Computed values

TlKI$_{2}$ (110) surface (P4/mmm), 15.3 Å film
functional: DFT (PBE)
theoretical direct band gap: 2.619 eV

fluorite SrF2 (Fm-3m), (110) surface, 12.0 Å film
functional: HSE06@PBE
theoretical direct band gap: 7.533 eV

Ga$_{2}$TeSe (P3m1), atomically thin sheet, 4 layers
functional: DFT (LDA)
theoretical direct band gap: 0.376 eV
measured: GaTe0.5Se0.5 (alloy, monoclinic, C2/m): band gap 1.8 eV (nanostructure, photoluminescence)

Zn$_{2}$CdS$_{2}$Se (100) surface (Imm2), 6.0 Å film
functional: HSE06@PBE
theoretical direct band gap: 2.837 eV

Ga2Al3P2As3 (Imm2)
functional: HSE06+D3(BJ)
theoretical direct band gap: 2.030 eV

Al$_{2}$GaLi$_{3}$O$_{6}$ (100) surface (C2/m), 4.3 Å film
functional: DFT (PBEsol)
theoretical direct band gap: 2.301 eV

Y2ScAlO6, (11-20) film, about 8 Å thick, with S for the outermost O
functional: HSEsol
theoretical direct band gap: 4.452 eV

β-Ge$_{3}$N$_{4}$ (0001) surface, 4.7 Å film
functional: DFT (PBEsol)
theoretical direct band gap: 0.331 eV

In$_{2}$PAs (11$\bar{2}$0) surface (P3m1), 4.3 Å film
functional: WC
theoretical direct band gap: 1.935 eV

MgCaF$_{4}$ (Cmmm)
functional: DFT (PBEsol)
theoretical direct band gap: 6.513 eV

corundum-type In$_{2}$S$_{3}$ (0001) surface, 5.9 Å film
functional: PBE0@PBE
theoretical direct band gap: 2.998 eV
measured: bulk In2S3 (β, I41/amd): smallest direct gap 2.03 eV (300 K, optical)

zinc-blende SiGe (110) surface (F$\bar{4}$3m), 5.9 Å film, hydrogen-capped
functional: DFT (LDA)
theoretical direct band gap: 1.433 eV